| Compound | Space group | System | Functional | Remark | Result | experiment |
|---|---|---|---|---|---|---|
| (0 1 0)-oriented Hf2NiCu surface | Amm2 | 9.7 Å film | PBEsol | - | work function Φ 3.75 eV | - |
| ordered RbO3I0.5Br0.5 | R3m | I_i⁰ defect, 30-atom cell | r²SCAN | doubtful | net spin magnetic moment per cell 0.500 Bohr magnetons; largest local magnetic moment (spin contribution) 0.086 Bohr magnetons | - |
| MgCd2Se3 | P21 | Cu substituting for Mg, 1 in 4 | PBEsol | - | substitution energy E_sub 2.85 eV | - |
| Mn3Ir | P63/mmc | (0001) surface, 4.0 Å film | PBEsol | doubtful | work function Φ 5.17 eV | - |
| (10-10)-oriented 6H-ZnS surface | - | 7.6 Å film | PBEsol | - | average distance from each atom to its closest neighbor 2.212 Å; vertical distance between the film's topmost and bottommost nuclei 7.092 Å; shortest nearest-neighbor distance 2.079 Å | - |
| TaWMo | I4mm | Nb_W defect, 20% Nb | PBEsol | - | density of states N(E) averaged over approximately EF ± 0.4 eV 0.483 states/eV per atom | - |
| ordered Mg0.75Zn0.25Se | R-3m | - | HSE06@PBE | - | calculated max. energy gap near EF 1.744 eV; calculated ε(lowest unoccupied) − ε(highest occupied) 1.744 eV | - |
| WSBr | F-43m | (001) surface, 15.1 Å film | PW91 | doubtful: it includes the strain energy of another functional's geometry | specific surface energy 0.32 J m-2 | - |
| WMoS4 | Cm | - | PBE+D3(BJ) | - | ΔHf -0.98 eV per atom | - |
| Sr2HfZrO6 | I4/m | (100) surface, 5.8 Å film | PBE | - | specific surface energy 0.95 J m-2 | - |
| Hf2ZrS6 | - | nanosheet | SevenNet-l3i5 (machine-learned potential) | - | average in-plane Young's modulus of the sheet 66.03 N/m | - |
| alpha-SnO | P4/nmm | nanosheet, 3 layers | LDA | - | calculated min. direct gap 1.704 eV | bulk SnO (P4/nmm): smallest direct gap 2.5 eV |
| (1 0 0)-oriented Pd2InSb surface | Pmma | 10.5 Å film | PBE | - | density of states N(E) averaged over approximately EF ± 0.2 eV 0.328 states/eV per atom | - |
| (1 1 0)-oriented Nb3W surface | Fm-3m | 4.6 Å film | PW91 | doubtful: it includes the strain energy of another functional's geometry | specific surface energy 2.33 J m-2 | - |
| (0 0 1)-oriented α-Fe surface | - | 4.3 Å film | PBE | - | average distance from each atom to its closest neighbor 2.448 Å; vertical distance between the film's topmost and bottommost nuclei 2.812 Å; shortest nearest-neighbor distance 2.448 Å | - |
| (11-20)-oriented AgAlTe2 surface | R-3m | 8.2 Å film | PBE+D4 | - | calculated band gap 2.14 eV | bulk AgAlTe2 (I-42d): band gap 2.27 eV (300 K, room-temperature measurement quoted from Tell et al.) |
| NbMoSe4 | Cm | nanosheet, 2 layers | PBE+D3(BJ) | - | work function Φ 5.52 eV | - |
| ThRu2Ge2 | I4/mmm | - | PET-OMat-S (machine-learned potential) | - | lowest zone-center optical phonon frequency (negative if imaginary) 81.05 1/cm | - |
| (0 0 1)-oriented ordered Zr0.5Ti0.5O2 surface | P2/c | 7.7 Å film | PBE | - | VBM depth below vacuum 6.22 eV | - |
| (0 0 1)-oriented alpha-cristobalite GeO2 surface | - | 7.2 Å film | SCAN | doubtful: it includes the strain energy of another functional's geometry | specific surface energy 1.71 J m-2 | - |
| Ag2BrCl | P4/mmm | - | PBEsol | - | atomic volume 21.6 Å³/atom | - |
| MnZnTe2 | R3m | neutral Te vacancy (next to 3 Mn and 1 Zn), 28-atom cell, from the pure elements | PBEsol | not the ground state | formation energy 3.13 eV | - |
| AgPd3Zn4 | R-3m | - | PBE | doubtful: it includes the strain energy of another functional's geometry | excess enthalpy over a mechanical mixture of R-3m AgZn and R-3m PdZn -8.934 meV/atom | - |
| MnP-type NiGe | - | - | MACE-MPA-0 (machine-learned potential) | - | atomic volume 13.7 Å³/atom | volume 13.40 Å³/atom (diffraction) |